{"formula": "WRu2Pd", "sg": "P4/mmm", "xc": "DFT (PBEsol)", "bulk resistivity at room temperature [μΩ·cm]": 11.2}
{"formula": "wurtzite InSb", "sg": "P63mc", "case": "+1.5% uniaxial strain along [0001]", "xc": "DFT (r2SCAN)", "lowest q = 0 optical phonon frequency ν_opt (minus sign if imaginary) [1/cm]": 33.14}
{"formula": "Hf2RhGa", "sg": "P4/mmm", "xc": "DFT (PBEsol)", "average volume per atom [Å³/atom]": 17.3}
{"formula": "ScGe2SbSe2S3", "sg": "Cm", "xc": "HSE12+SOC", "calculated Eg [eV]": 1.36}
{"formula": "orthorhombic PtW", "sg": "Pmma", "xc": "MACE-MPA-0 (machine-learned potential)", "ΔEf [eV per atom]": -0.22}
{"formula": "WZ AlAs", "case": "4 GPa", "xc": "DFT (PBEsol)", "average volume per atom [Å³/atom]": 21.8, "experiment": "AlAs (F-43m) at ambient pressure: volume 22.67 Å³/atom (diffraction)"}
{"formula": "orthorhombic Cu4BaAs2", "sg": "Cmmm", "case": "-1.2% (100) biaxial strain", "xc": "hybrid DFT (HSE06)", "average DOS within approximately ±0.2 eV of the Fermi level [states/eV per atom]": 0.298, "average in-plane normal stress (+ tensile, − compressive) [GPa]": -1.700}
{"formula": "Na2GeBr4", "sg": "Cmmm", "xc": "rev-vdW-DF2", "average volume per atom [Å³/atom]": 29.7}
{"formula": "TiVW2N2", "sg": "Imm2", "xc": "DFT-LDA", "average DOS within approximately ±0.2 eV of the Fermi level [states/eV per atom]": 0.480}
{"formula": "orthorhombic SnCu2Te3", "sg": "Imm2", "case": "+3% biaxial strain in (010), no Poisson relaxation", "xc": "PET-OMAD-S (machine-learned potential)", "E_strain [meV per atom]": 17.11, "average in-plane normal stress (+ tensile, − compressive) [GPa]": 3.040}
{"formula": "Ruddlesden-Popper Pb3Ba4O10", "xc": "DFT (PBEsol)", "elastic stiffness coefficient c33 [GPa]": 203.7, "elastic stiffness coefficient c44 [GPa]": 47.77, "Voigt-Reuss-Hill Poisson ratio ν_VRH": 0.273, "longitudinal sound velocity vl (polycrystalline) [km/s]": 4.795, "S-wave velocity of the polycrystalline material [km/s]": 2.682, "Debye temperature derived from elastic moduli [K]": 349.8}
{"formula": "monoclinic GaAl2InSc2N6", "sg": "Pm", "xc": "hybrid DFT (HSE06)", "density [g/cm^3]": 5.616, "mean nearest-neighbour (NN) spacing [angstrom]": 2.104, "a [angstrom]": 5.299, "cell parameter along the b axis [angstrom]": 3.065, "cell length c [angstrom]": 7.507, "conventional-cell β [°]": 90.16}